First-principles data

compound; space group; case; functional; remark; result; measured
PbO; -; sheet; r2SCAN; -; IP 4.79 eV; -
hexagonal SiO₂; P6₂22; (112̄0) plane strained biaxially by +3%; HSE06; -; calculated lowest direct bandgap 7.460 eV; unstrained SiO2 (P42/mnm): optical gap 8.75 eV (single crystal, 290 K, optical absorption threshold)
ZrO2; Pca21; -1% biaxial strain in the (001) plane; rigid-ion Morse (force field); without LO-TO splitting; top zone-centre optical mode 914 cm-1; unstrained ZrO2 (monoclinic, P21/c): highest zone-centre phonon 753 cm⁻¹ (powder, Raman spectroscopy)
C15 Al₂Sc; Fd3̄m; under an applied pressure of 3 GPa; PBEsol; -; "a-axis length 7.454 angstrom; ρ 3.173 g/cm3; mean distance to the closest neighbouring atom 2.787 angstrom; shortest Al nearest-neighbour distance 2.635 angstrom; first-shell Al bond distance (max.) 2.635 angstrom; relative volume change -3.003 %"; "Al2Sc (Cu2Mg type, Fd-3m) at ambient pressure: a = 7.58 Å; Al2Sc (Fd-3m) at ambient pressure: density 3.017 g/cm³ (X-ray density)"
trigonal Co₂Mn; P3̄m1; under an applied pressure of 5 GPa; PBEsol; -; calculated VBM–CBM gap 0.00 eV; -
Sr3V2O8; R-3m; -1.2% uniaxial strain along [0001]; PBEsol; -; "a-axis length 5.610 angstrom; lattice parameter c 19.81 angstrom; ρ 4.547 g/cm3; mean distance to the closest neighbouring atom 1.877 angstrom; shortest V nearest-neighbour distance 1.691 angstrom; first-shell V bond distance (max.) 1.717 angstrom"; unstrained Sr3V2O8 (trigonal R-3m): a = 5.622, c = 20.115 Å (300 K, powder XRD)
cubic NiB; Pm3̄m; -; SevenNet-l3i5 (machine-learned potential); without LO-TO splitting; top zone-centre optical mode 67 cm-1; -
orthorhombic AlSc₂N₃; Immm; -; PBE; -; calculated lowest direct bandgap 1.619 eV; -
Cd2ZnCl6; P-3m1; +3% uniaxial strain along [11-20]; r2SCAN+D3(BJ); -; mean transverse strain ε_trans -0.994 %; -
BN; -; sheet, biaxially strained in plane by -1%; r2SCAN; -; minimum optical phonon frequency ω_min at the Γ point (imaginary modes negative) 824.8 cm-1; -
Nb2GeAs; P63/mmc; -; TPSS; -; density of states N(E) averaged over approximately EF ± 0.2 eV 0.553 states/eV per atom; -
Sc4InN5; I4/m; -2.4% biaxial strain in the (100) plane; PBE; -; "lattice parameter c 4.440 angstrom; ρ 5.280 g/cm3; mean distance to the closest neighbouring atom 2.194 angstrom; shortest Sc nearest-neighbour distance 2.163 angstrom; first-shell Sc bond distance (max.) 2.341 angstrom; (100) out-of-plane strain 1.676 %"; -